Calculated properties

| Compound | Symmetry | Method | Atomic volume [Å³/atom] | measured |
|---|---|---|---|---|
| FeW | Pm-3m | GGA-PBE | 13.7 | - |
| SnPbSeTe | P4/nmm | r2SCAN meta-GGA | 30.9 | - |
| AlBAs2 | R3m | PET-OMAD-S (machine-learned potential) | 18.2 | - |
| t-HfO2 | - | GGA-PBE | 11.2 | HfO2 (P21/c): volume 11.53 Å³/atom (diffraction) |
| ordered Zr0.5Ti0.5NbB4 | Cmmm | PET-OMat-S (machine-learned potential) | 9.4 | - |
| MgZr3Si4 | Imm2 | WC | 17.6 | - |
| AlInGa4N6 | Cm | MACE-MPA-0+D3(BJ) (machine-learned potential) | 11.9 | - |
| Na3BaSr2P3 | Amm2 | MACE-MPA-0 (machine-learned potential) | 26.6 | - |